Within HSE06, a rhombohedral In4GaTe3Se2(010) slab (#160) (4.2 Å film) (remark: doubtful: it includes the strain energy of another functional's geometry) is found to have a surface formation energy of 0.1 J/m².

U2Fe2Sn (P4/mbm) was studied in PBEsol, where its volume equals 17 Å^3/atom. In the lab, U2Fe2Sn (P4/mbm) shows a volume of 18.34 Å³/atom (diffraction).

An I atom occupying a Br lattice site (IBr) (site 1 of 3) in triclinic CsInBr3 (#2) (1 in 18) was studied in PBEsol, where its lattice parameter a equals 6.109 Å, its b-axis length equals 7.992 Å, its cell length c equals 9.296 Å, its average distance from the dopant site to its nearest neighbor equals 2.770 Å and its relative change in volume per atom equals 1.263 %.

Within vdW-DF-cx, a W atom occupying a Fe lattice site (WFe) (8-fold site) in triclinic Fe3Al2Si3 (#2) (1 in 12) (remark: doubtful: the moment doesn't fit the electron count, so bands are partly filled on this k-mesh) is found to have a cell spin magnetic moment of 0.973 μ_B and a largest local magnetic moment (spin contribution) of 0.309 μ_B.

Within LDA, a (001) film of TiCoGa2 (about 9 Å thick (on the ordered crystal's own axes), with Si for the outermost Ga) is found to have a density of states within about 0.2 eV of the Fermi energy of 0.762 states/eV per atom.

RbLiSnBrCl5 (P1) was studied in r²SCAN, where its E_form equals -1.6 eV atom⁻¹.

Within optB88-vdW, the neutral Sn vacancy (VSn) (site 3 of 3) in hexagonal SrNb6Sn6 (#191) (26-atom cell) is found to have a density of states within about 0.4 eV of the Fermi energy of 0.583 states/eV per atom.

The neutral W vacancy (Vac_W) (site 3 of 3) in tetragonal V3W3N4 (#99) (40-atom cell) was studied in r²SCAN, where its avg. 1NN radial relaxation around the defect (+ outward, − inward) equals -0.001 Å and its maximum host-atom displacement Δr_max equals 0.126 Å.

A neutral In antisite on the Al site (InAl) in tetragonal InGa2AlSb4 (#115) (32-atom cell) was studied in r2SCAN50, where its calculated max. energy gap near EF equals 2.723 eV and its calculated energy separation between the highest filled and lowest empty states equals 2.723 eV.

Within WC, monoclinic Ca2AlF8 (#12) (remark: doubtful: it includes the strain energy of another functional's geometry) is found to have an E_form of -3.4 eV atom⁻¹.

The neutral O interstitial (O_i) in orthorhombic Ga6PAs3Sb2 (#21) (24-atom cell, from the pure elements) was studied in MACE-MPA-0 (machine-learned potential), where its formation enthalpy equals -1.7 eV.

Within r2SCAN+rVV10, a trigonal Ni2AuCuSn4(10-10) slab (#164) (7.0 Å film) is found to have a workfunction of 4.3 eV.